First-principles data

DFT-PBE gives AuLaAs₂ (P4/nmm, No. 129) an average volume per atom of 22.7 Å³ per atom.

DFT-PBE predicts that Ce₂B₇C (P4bm, No. 100) has a crystallographic density Dx of 6.00 g/cm³, a decomposition energy (negative if stable) of 77 meV atom⁻¹, an E_coh of 6.53 eV per atom and a Fermi-level density of states of 0.61 per eV per atom.

DFT (r2SCAN) gives Zn₂BiNa₃O₆ (C2/m, No. 12) a formation enthalpy of -1.56 eV per atom.

DFT (r2SCAN) predicts that FeMnW (Imma, No. 74) has a net magnetic moment μ of 0.00 μB/atom.

r2SCAN+D4 gives IrTeBr (F4̄3m, No. 216) a crystallographic density Dx of 8.13 g/cm³ and a decomposition energy (negative if stable) of 48 meV atom⁻¹.

r2SCAN+U gives Ba2Co2O5 (Pba2) an E(lowest non-altermagnetic order) − E(lowest altermagnetic order) of 4.2 meV per magnetic atom, an avg. altermagnetic splitting ΔE_avg of 0.012 eV and a max. AM spin splitting of 0.10 eV.

DFT (r2SCAN) predicts that MgMnC₂O₆ (R3̄, No. 148) (start: r²SCAN) has an energy gap Eg of the r²SCAN calculation used as input to G₀W₀ of 3.68 eV.

DFT (r2SCAN) gives WRePt2 (Cmcm) a formation enthalpy of -0.21 eV per atom.

DFT (r2SCAN) predicts that Co₂LiO₄ (P2/m, No. 10) (remark: the magnetic order is undecided) has a net magnetic moment μ of 0.00 μB/atom.

HSE06+D3 predicts that PtPdI₄ (R3̄, No. 148) has a computed direct band gap of 1.41 eV, a computed Eg^SOC of 1.21 eV, a crystallographic density Dx of 7.25 g/cm³ and a decomposition energy (negative if stable) of 80 meV atom⁻¹.

DD-RSH-CAM predicts that sodium magnesium hydride (Pnma, No. 62) has a computed lowest direct band-to-band transition energy minus band gap in DD-RSH-CAM of 0.00 eV.

r2SCAN+rVV10 predicts that niobium(IV) bromide (Cc, No. 9) has a crystallographic density Dx of 4.86 g/cm³, a decomposition energy (negative if stable) of 45 meV atom⁻¹ and an E_coh of 3.55 eV per atom. Experimentally, NbBr4 (orthorhombic) has a density of 4.65 g/cm³.

HSEsol gives BaTeO3 (P21/m) a computed direct band gap of 3.76 eV, a crystallographic density Dx of 5.77 g/cm³ and a decomposition energy (negative if stable) of -24 meV atom⁻¹. Measurements on BaTeO3 (P21/m) find a smallest direct gap of 3.8 eV (powder, diffuse reflectance).

DFT (r2SCAN) predicts that La3EuIr2Si6 (P6/mmm) has a formation enthalpy of -0.95 eV per atom.

DFT (r2SCAN) predicts that AuLi₃O₄ (Cmmm, No. 65) has a crystallographic density Dx of 6.34 g/cm³, a decomposition energy (negative if stable) of 134 meV atom⁻¹ and an E_coh of 3.62 eV per atom.

r2SCAN+U+rVV10 gives ZrMnBr₆ (R3̄, No. 148) a crystallographic density Dx of 4.58 g/cm³ and a decomposition energy (negative if stable) of 43 meV atom⁻¹.

DFT (r2SCAN) gives Sc₂CS (P6₃/mmc, No. 194) an average volume per atom of 15.3 Å³ per atom.

DFT (r2SCAN) predicts that ordered Zr₀.₅Ti₀.₅Fe₂ (P3̄m1, No. 164) has a crystallographic density Dx of 7.09 g/cm³, a decomposition energy (negative if stable) of 12 meV atom⁻¹, an E_coh of 5.04 eV per atom and a Fermi-level density of states of 0.54 per eV per atom.

r2SCAN+U gives ReFeF₆ (P1̄, No. 2) an average volume per atom of 13.3 Å³ per atom.

r2SCAN+rVV10 predicts that CdPbTeO₆ (P4₂nm, No. 102) has a net magnetic moment μ of 0.00 μB/atom.

hybrid DFT (HSE06) predicts that WTaB (P4/mbm, No. 127) has a computed E_gap of 0.00 eV.

DFT (r2SCAN) gives inverse spinel cupric ferrite (Imma, No. 74) an average volume per atom of 10.7 Å³ per atom.

DFT (r2SCAN) gives BePt₂PdCa₂ (Pbcm, No. 57) an average volume per atom of 17.3 Å³ per atom.

DFT (r2SCAN) gives PuNaK₂F₈ (I4/mmm, No. 139) (remark: the magnetic order is undecided) a net magnetic moment μ of 0.25 μB/atom.